* CdMgRb2F6 (Fm-3m), (001) biaxial strain, ε = -2%: HSE06 calculated band gap 7.34 eV
* ZrTe5 (Cmcm), +1.5% uniaxial strain along [001]: rev-vdW-DF2 calculated band gap 0.00 eV; vs measured: unstrained ZrTe5 (Cmcm): band gap = 0.04 eV (255 K, ARPES)
* AuLiBr2 (R-3m): HSE06 calculated band gap 3.90 eV
* Sn2Ga4La3 (C2/m): r2SCAN calculated band gap 0.00 eV
* Hf2MoCo6Al3 (P4/mmm), +3.6% biaxial strain in the (001) plane: PBEsol+DMFT calculated band gap 0.00 eV
* C7H10O5 (P1): B3LYP calculated band gap 6.91 eV
* GaCo3 (Pm-3m), (001) biaxial strain, ε = +2%: WC calculated band gap 0.00 eV
* PdIrRu4Ge2 (P-4m2): rev-vdW-DF2 calculated band gap 0.00 eV
* ordered Mg0.5Zn0.5Se (R3m): mTASK calculated band gap 3.51 eV
* TiBaS3 (P3m1): HSE06 calculated band gap 1.47 eV; vs measured: TiBaS3 (hexagonal, P63cm): band gap = 0.3 eV (approximate value)
* C24H28N2O4 (C2/c): SCC-DFTB+LJ (tight binding) calculated band gap 2.06 eV
* C6H6Al2F2O4 (P-1): ωB97X calculated band gap 9.50 eV